First-principles data

We ran DFT (PBEsol) on BaRuO3 (barium ruthenate) in P6_3mc (-1.5% isotropic strain within the (10-10) plane) and found that its density of states within about 0.2 eV of the Fermi level is 0.704 states/eV per atom, its energy relative to the unstrained cell is 4.379 meV/atom and its mean in-plane stress, positive in tension is -2.958 GPa.

We ran TM on ruthenium aluminum boride (Ru2AlB2) in Cmmm (fixed Fe2AlB2 cell) and found that its density of states within about 0.2 eV of the Fermi level is 0.508 states/eV per atom.

We ran AM05 on calcium rhodium fluoride (CaRhF6) in R-3m and found that its density of states within about 0.2 eV of the Fermi level is 0.776 states/eV per atom.

When intermetallic Fe3Cu2 in R-3m is calculated with DFT (PBEsol) (remark: not the ground state), the density of states within about 0.2 eV of the Fermi level is 1.084 states/eV per atom, the spin polarisation near the Fermi level is 17.92 % and the largest spin moment on one atom is 1.548 μB.

When intermetallic Ta5Mn in Cmmm (-1.5% isotropic strain within the (001) plane) is calculated with SCAN+rVV10, the density of states within about 0.2 eV of the Fermi level is 0.959 states/eV per atom.

When NpN (neptunium nitride) in P6_3mc is calculated with r2SCAN meta-GGA, the density of states within about 0.2 eV of the Fermi level is 0.755 states/eV per atom, the mean Fermi velocity is 0.620 10⁵ m/s, the spin polarisation near the Fermi level is 96.59 %, the largest spin moment on one atom is 3.770 μB and the energy relative to the rocksalt structure is 127.7 meV/atom. Measurements on NpN (Fm-3m) find an ordered moment of 1.4 μB (for Np, on a polycrystal).

When Cu4STe3 in P4mm is calculated with vdW-DF-cx, the density of states within about 0.2 eV of the Fermi level is 0.571 states/eV per atom.

When intermetallic ZnScPdNi in F-43m is calculated with HSE06 hybrid DFT, the density of states within about 0.2 eV of the Fermi level is 0.476 states/eV per atom and the mean Fermi velocity is 6.992 10⁵ m/s.

We ran MVS on intermetallic NiPd2Fe in P4/mmm and found that its density of states within about 0.2 eV of the Fermi level is 0.597 states/eV per atom, its spin polarisation near the Fermi level is -59.30 % and its largest spin moment on one atom is 3.410 μB.

When intermetallic Fe6CoAl in P4/mmm is calculated with mBEEF, the density of states within about 0.2 eV of the Fermi level is 0.580 states/eV per atom, the spin polarisation near the Fermi level is -41.81 % and the largest spin moment on one atom is 2.608 μB.

When iron platinum boride (Fe2PtB2) in P4/mbm is calculated with PBEsol+SOC, the density of states within about 0.2 eV of the Fermi level is 0.711 states/eV per atom, the largest spin moment on one atom is 1.884 μB and the largest orbital moment on one atom, in size is 0.027 μB.

We ran r2SCAN meta-GGA on intermetallic NaAu5Zn in I-4m2 (fixed SrAu5Zn cell) (remark: doubtful: the k-mesh, or the interpolation on it, may be too coarse) and found that its density of states within about 0.2 eV of the Fermi level is 0.242 states/eV per atom.

We ran rev-vdW-DF2 on GeSnSSe3 in Cm (fixed TiSnSSe3 cell) and found that its density of states within about 0.2 eV of the Fermi level is 0.147 states/eV per atom.

When intermetallic CuMn3Ag2 in Pm is calculated with DFT (PBEsol), the density of states within about 0.2 eV of the Fermi level is 0.561 states/eV per atom, the spin polarisation near the Fermi level is 22.74 % and the largest spin moment on one atom is 3.569 μB.

We ran PBEsol+SOC on intermetallic CoIr3 in I4/mmm and found that its density of states within about 0.2 eV of the Fermi level is 1.225 states/eV per atom, its largest spin moment on one atom is 0.816 μB and its largest orbital moment on one atom, in size is 0.011 μB.

When P (phosphorus) in R-3m is calculated with DFT-LDA, the density of states within about 0.2 eV of the Fermi level is 0.148 states/eV per atom.

We ran DFT-LDA on La4PTe2O in P2/m and found that its density of states within about 0.2 eV of the Fermi level is 0.472 states/eV per atom.

When intermetallic La2Ru3CoIn4 in P-4m2 is calculated with DFT (PBEsol), the density of states within about 0.2 eV of the Fermi level is 0.745 states/eV per atom.

When intermetallic HfTiRh6 in P4/mmm is calculated with DFT-LDA, the density of states within about 0.2 eV of the Fermi level is 0.941 states/eV per atom.

We ran HSE06 hybrid DFT on Fe2Pt3Ni2 in I4mm and found that its density of states within about 0.2 eV of the Fermi level is 0.350 states/eV per atom, its spin polarisation near the Fermi level is -36.10 % and its largest spin moment on one atom is 3.494 μB.

We ran r2SCAN meta-GGA on rubidium silver ruthenium fluoride (Rb2AgRuF6) in Fm-3m (remark: doubtful: the average over energy may be far from the value at the Fermi level itself, and can even change the other way) and found that its density of states within about 0.2 eV of the Fermi level is 0.833 states/eV per atom.

We ran r2SCAN meta-GGA on CrB-type ScSi in Cmcm (at 8 GPa) and found that its density of states within about 0.2 eV of the Fermi level is 0.461 states/eV per atom and its mean Fermi velocity is 4.763 10⁵ m/s.

When CdHg4Se2Te3 in C2/m is calculated with PBEsol+D3(BJ), the density of states within about 0.2 eV of the Fermi level is 0.474 states/eV per atom.

When Cl (chlorine) in I4/mmm is calculated with rev-vdW-DF2, the density of states within about 0.2 eV of the Fermi level is 0.447 states/eV per atom and the mean Fermi velocity is 11.20 10⁵ m/s.